[optB88-vdW] Cu2NiAl [Fm-3m]: volume per atom = 12.1 Å^3/atom
[PET-OMat-S (machine-learned potential)] HfZrMo2N4 [P-6m2, No. 187]: volume per atom = 11.0 Å^3/atom
[DFT (PBEsol)] NbSF2 [P4/mmm, No. 123], -3% biaxial strain in the (001) plane: volume per atom = 18.1 Å^3/atom
[r²SCAN+rVV10+SOC] Sc3InGa2N6 [P3m1, No. 156], -3.6% biaxial strain in the (0001) plane: volume per atom = 10.2 Å^3/atom
[DFT (PBEsol)] MnS2 [Pa-3]: volume per atom = 13.5 Å^3/atom
[GFN1-xTB (tight binding)] 1T-PtS2: volume per atom = 16.1 Å^3/atom; vs lab value: volume 18.26 Å³/atom (diffraction)
[rev-vdW-DF2] BaAl2ZrO6 [P21/m]: volume per atom = 14.2 Å^3/atom
[PET-OMat-S (machine-learned potential)] TiMoRuCo [Pmmm]: volume per atom = 14.0 Å^3/atom
[r²SCAN+D3(BJ)] B3 AlP, -3% uniaxial strain along [110]: volume per atom = 20.0 Å^3/atom
[DFT (r2SCAN)] LaNiGa2 [Cmmm, No. 65]: volume per atom = 19.7 Å^3/atom
[DFT (PBE)] AlB2-type VB2 [P6/mmm], +0.8% uniaxial strain along [1-100]: volume per atom = 7.9 Å^3/atom; vs lab value: unstrained VB2 (P6/mmm): volume 7.82 Å³/atom (diffraction)
[MACE-MPA-0 (machine-learned potential)] InGaAl2P4 [P3m1, No. 156], P3m1 order with 30% unlike pairs: volume per atom = 22.2 Å^3/atom
[Stillinger-Weber (force field)] Cd4Hg2SSe5 [P3m1, No. 156], -1% uniaxial strain along [0001]: volume per atom = 27.2 Å^3/atom
[DFT (PBEsol)] CdTe2 [Pa-3, No. 205]: volume per atom = 30.1 Å^3/atom
[SevenNet-l3i5 (machine-learned potential)] MgCu2 [Fd-3m, No. 227]: volume per atom = 14.5 Å^3/atom; vs lab value: volume 14.42 Å³/atom (diffraction)
[MACE-MPA-0+D3(BJ) (machine-learned potential)] In4S3Te3 [Cm], -3% biaxial strain in the (100) plane: volume per atom = 25.6 Å^3/atom
[MACE-MPA-0 (machine-learned potential)] Hf3SiO8 [C2/m, No. 12], -1% biaxial strain in the (010) plane: volume per atom = 11.2 Å^3/atom
[DFT-LDA] MgLaScO4 [I4mm, No. 107]: volume per atom = 11.9 Å^3/atom
[DFT (PBE)] K8SeO3 [Pm-3m]: volume per atom = 26.7 Å^3/atom
[DFT (PBEsol)] NaSbTe2 [R-3m, No. 166]: volume per atom = 30.9 Å^3/atom
[rigid-ion Morse (force field)] Mg2SnGeO6 [R3, No. 146]: volume per atom = 10.7 Å^3/atom
[DFT (r2SCAN)] Mo3WSi8 [Immm], +1% biaxial strain in the (010) plane: volume per atom = 13.6 Å^3/atom
[PW91] BaSrHf2O6 [Fm-3m]: volume per atom = 14.5 Å^3/atom
[DFT (PBE)] Al4As3 [R-3m]: volume per atom = 19.2 Å^3/atom
[DFT-LDA] K3As [P6_3/mmc, No. 194]: volume per atom = 33.7 Å^3/atom; vs lab value: volume 36.99 Å³/atom (diffraction)
[DFT (PBEsol)] Ta2O5 [Pmmn, No. 59], +1.5% uniaxial strain along [001]: volume per atom = 14.0 Å^3/atom; vs lab value: unstrained Ta2O5 (Pmmm): volume 12.73 Å³/atom (diffraction)
[Stillinger-Weber (force field)] Cd3ZnTe4 [P-43m, No. 215]: volume per atom = 32.5 Å^3/atom
[DFT (r2SCAN)] Sr3MgO4 [P4/mmm, No. 123]: volume per atom = 15.6 Å^3/atom
[MACE-MPA-0 (machine-learned potential)] HfTi2SiO8 [C2/m, No. 12]: volume per atom = 10.4 Å^3/atom
[DFT (PBEsol)] K2TeO3 [P-3], -1.5% biaxial strain in the (0001) plane: volume per atom = 19.4 Å^3/atom; vs lab value: unstrained K2TeO3 (P-3): volume 20.11 Å³/atom (diffraction)
[PBE+D3(BJ)] Cd2HgZnS4 [P3m1, No. 156], +0.8% biaxial strain in the (0001) plane: volume per atom = 24.3 Å^3/atom
[DFT (PBEsol)] LiBiS2 [P4/mmm, No. 123], +2.25% biaxial strain in the (001) plane: volume per atom = 21.9 Å^3/atom